HgAs2O6 (P-31m), +1.5% biaxial strain in the (0001) plane
functional: GGA-PBEsol
E_strained − E_unstrained: 5.575 meV per atom
average in-plane stress (σxx + σyy)/2 (tensile > 0): 5.317 GPa

ordered Sc₀.₅Ga₀.₅N (P4/mmm, #123), (100)-plane biaxial strain: +0.5%
functional: GGA-PBE
c lattice constant: 4.465 Å
crystal density: 5.454 g/cm^3
average nearest-neighbor distance ⟨dNN⟩: 2.206 Å
shortest N–neighbor distance in the first coordination shell: 2.206 Å
longest N–neighbour distance in the first coordination sphere: 2.233 Å
ε⊥ (normal to the (100) plane): -0.229 %

WIrCoAl (P4mm, #99)
functional: GGA-PBE
ΔEf: -0.42 eV/atom

Na₃NbS₄ (I4̄3m, #217)
functional: GGA-PBEsol
atomic volume: 22.1 Å^3/atom

AlB₅N₄P₂ (Amm2, #38), at a pressure of 4.5 GPa
functional: PBE+D3
electron band mass: 0.20 m₀

CsTlP₂S₆ (Imm2, #44), (100)-plane biaxial strain: +1.2%
functional: GGA-PBEsol
theoretical band gap: 1.67 eV

MgCo6P4 (P-6m2), +2% uniaxial strain along [0001]
functional: LAK
atomic volume: 11.5 Å^3/atom
lab value: unstrained MgCo6P4 (P-6m2): volume 11.62 Å³/atom (diffraction)

ScAlAs₂ (Pnma, #62)
functional: GGA-PBEsol
DOS within ~0.4 eV of EF: 0.200 states/eV per atom
ΔE relative to P4/mmm: 16.60 meV per atom